Computed values

With PBE, we obtain for TiVGeSi3 (C2) (-0.8% uniaxial strain along [001]) a density of states within about 0.2 eV of the Fermi energy of 0.344 states/eV per atom, an E_strain of 0.928 meV per atom and a σ (uniaxial, tension positive) of -2.650 GPa.
With PBEsol, we obtain for ordered Hf0.5Zr0.5 (P-6m2, hexagonal) (pressurized to 3 GPa) a density of states within about 0.2 eV of the Fermi energy of 0.894 states/eV per atom and an average band velocity magnitude at EF of 3.046 10⁵ m/s.
With PBEsol, we obtain for Au7Zn (P2/m, monoclinic) (uniaxially strained by -0.75% along [010]) a density of states within about 0.2 eV of the Fermi energy of 0.293 states/eV per atom, an E_strain of 0.352 meV per atom and a σ (uniaxial, tension positive) of -0.746 GPa.
With PBEsol, we obtain for Sn3S2 (P21/m, monoclinic) (remark: doubtful) a density of states within about 0.2 eV of the Fermi energy of 0.183 states/eV per atom.
Calculations on NbSSe (P-6m2, hexagonal) with r2SCAN yield a density of states within about 0.2 eV of the Fermi energy of 0.870 states/eV per atom.
With PBE, we obtain for IrNiSi2 (Pmn21, orthorhombic) a density of states within about 0.2 eV of the Fermi energy of 0.180 states/eV per atom.
With PBEsol, we obtain for titanium mononitride (P63/mmc, hexagonal) (lattice fixed to that of MoN) a density of states within about 0.2 eV of the Fermi energy of 0.517 states/eV per atom.
Calculations on CrTaTe4 (P2/m, monoclinic) with rev-vdW-DF2 yield a density of states within about 0.2 eV of the Fermi energy of 0.408 states/eV per atom, a spin polarization P close to the Fermi level of -5.87 % and a maximum atom-resolved spin moment of 2.668 Bohr magnetons.
With PBEsol, we obtain for fcc copper a density of states within about 0.2 eV of the Fermi energy of 0.296 states/eV per atom, an average band velocity magnitude at EF of 10.98 10⁵ m/s, an arithmetic mean of the Voigt and Reuss shear moduli of 58.56 GPa, a Young's modulus E in the Hill approximation of 157.1 GPa, an elastic tensor component C11 of 204.5 GPa and an elastic tensor component C12 of 144.8 GPa. As measured, it has a shear modulus of 48.3 GPa (293 K, 99.9% purity), a Young's modulus of 117 GPa (bulk material), a C11 of 170 GPa (fcc, single crystal, 298 K) and a C12 of 121 GPa (fcc, single crystal).
Calculations on Sr2HfRuO6 (P4/mmm, tetragonal) (pressurized to 2 GPa) with PBE (remark: doubtful) yield a density of states within about 0.2 eV of the Fermi energy of 0.367 states/eV per atom, a spin polarization P close to the Fermi level of -0.08 % and a maximum atom-resolved spin moment of 1.032 Bohr magnetons.
Calculations on TiTaW2 (Cmm2, orthorhombic) with PBEsol yield a density of states within about 0.2 eV of the Fermi energy of 1.123 states/eV per atom, an average band velocity magnitude at EF of 3.629 10⁵ m/s, an isotropically averaged Drude plasma energy of 5.973 eV and a ρ0λ averaged over transport directions of 6.710 10⁻¹⁶ Ω m².
With PBEsol, we obtain for Si7C (P-43m, cubic) (shear strain of +3.6% between the [110] and [001] directions) a density of states within about 0.2 eV of the Fermi energy of 0.074 states/eV per atom, an E_strain of 5.932 meV per atom and a shearing stress (τ) of 3.027 GPa.
With PBEsol, we obtain for InSnTe2 (P4/mmm, tetragonal) (biaxially strained by -1% in the (001) plane) (remark: doubtful) a density of states within about 0.2 eV of the Fermi energy of 0.403 states/eV per atom.
Calculations on LaCu2 (P6/mmm, hexagonal) with PBE yield a density of states within about 0.2 eV of the Fermi energy of 0.638 states/eV per atom and an average band velocity magnitude at EF of 5.252 10⁵ m/s.
With PBEsol, we obtain for LaTiSO6 (P312) a density of states within about 0.2 eV of the Fermi energy of 0.440 states/eV per atom.
Calculations on MnCu (R-3m, rhombohedral) with r2SCAN (remark: doubtful) yield a density of states within about 0.2 eV of the Fermi energy of 1.018 states/eV per atom and an average band velocity magnitude at EF of 3.604 10⁵ m/s.
Calculations on CsKAgAuCl6 (F-43m) with r2SCAN+rVV10 yield a density of states within about 0.2 eV of the Fermi energy of 0.218 states/eV per atom.
Calculations on CdCuS2 (R3m) (on the lattice of CdMnS2) with PBE yield a density of states within about 0.2 eV of the Fermi energy of 0.727 states/eV per atom and an average band velocity magnitude at EF of 3.048 10⁵ m/s.
Calculations on ordered In0.8Ga0.2Bi (R3m, rhombohedral) with LDA (remark: doubtful) yield a density of states within about 0.2 eV of the Fermi energy of 0.140 states/eV per atom.
With PBEsol, we obtain for MnCu3 (Cmmm, orthorhombic) (uniaxially strained by +1.5% along [010]) (remark: not the ground state) a density of states within about 0.2 eV of the Fermi energy of 0.470 states/eV per atom, an average band velocity magnitude at EF of 4.346 10⁵ m/s, a spin polarization P close to the Fermi level of -28.68 %, a maximum atom-resolved spin moment of 3.182 Bohr magnetons, an E_strain of 0.677 meV per atom and a σ (uniaxial, tension positive) of 1.218 GPa.
With r2SCAN, we obtain for CsCl-type ruthenium aluminide a density of states within about 0.2 eV of the Fermi energy of 0.765 states/eV per atom and an average band velocity magnitude at EF of 5.761 10⁵ m/s.
With LDA, we obtain for SrRuO3 (I4/mcm) a density of states within about 0.2 eV of the Fermi energy of 0.706 states/eV per atom, a spin polarization P close to the Fermi level of -13.32 % and a maximum atom-resolved spin moment of 0.833 Bohr magnetons. In experiments on SrRuO3 (Pnma), the ordered moment is 1.4 μB (for Ru, neutron powder diffraction).
With PBEsol, we obtain for CdMn4P4S (I4/mmm) a density of states within about 0.2 eV of the Fermi energy of 0.643 states/eV per atom, a spin polarization P close to the Fermi level of -39.49 % and a maximum atom-resolved spin moment of 2.965 Bohr magnetons.
With PBE, we obtain for RhSi (P21/c) (-1% biaxial strain in the (100) plane) (remark: doubtful) a density of states within about 0.2 eV of the Fermi energy of 0.083 states/eV per atom.
With PBE, we obtain for TaGe (F-43m, cubic) a density of states within about 0.2 eV of the Fermi energy of 0.829 states/eV per atom and an average band velocity magnitude at EF of 3.787 10⁵ m/s.
With rev-vdW-DF2, we obtain for SrMn2As2 (P-3m1, trigonal) (remark: not the ground state) a density of states within about 0.2 eV of the Fermi energy of 0.740 states/eV per atom, a spin polarization P close to the Fermi level of 1.06 % and a maximum atom-resolved spin moment of 2.312 Bohr magnetons. In experiments on SrMn2As2 (trigonal CaAl2Si2-type, P-3m1), the ordered moment is 3.6 μB (for Mn, neutron diffraction).
Calculations on Be2Ge (Fm-3m, cubic) with PBE yield a density of states within about 0.2 eV of the Fermi energy of 0.094 states/eV per atom.
With LDA, we obtain for In3SbSe3Te3 (Pm) a density of states within about 0.2 eV of the Fermi energy of 0.189 states/eV per atom.
Calculations on NiPd (R-3m, rhombohedral) with PBE yield a density of states within about 0.2 eV of the Fermi energy of 1.624 states/eV per atom, an average band velocity magnitude at EF of 2.820 10⁵ m/s, a spin polarization P close to the Fermi level of -77.76 % and a maximum atom-resolved spin moment of 0.805 Bohr magnetons.
Calculations on NiAu7 (Fm-3m, cubic) with PBE (remark: doubtful) yield a density of states within about 0.2 eV of the Fermi energy of 0.382 states/eV per atom.
Calculations on AgInSn2 (P-6m2, hexagonal) with r2SCAN (remark: doubtful) yield a density of states within about 0.2 eV of the Fermi energy of 0.416 states/eV per atom.
With PBEsol, we obtain for mercuric selenide (Fm-3m, cubic) (lattice fixed to that of PbSe) a density of states within about 0.2 eV of the Fermi energy of 0.689 states/eV per atom, an average band velocity magnitude at EF of 5.080 10⁵ m/s, an elastic tensor component C11 of 9.77 GPa, an elastic tensor component C12 of 21.09 GPa and an elastic tensor component C44 of 16.90 GPa.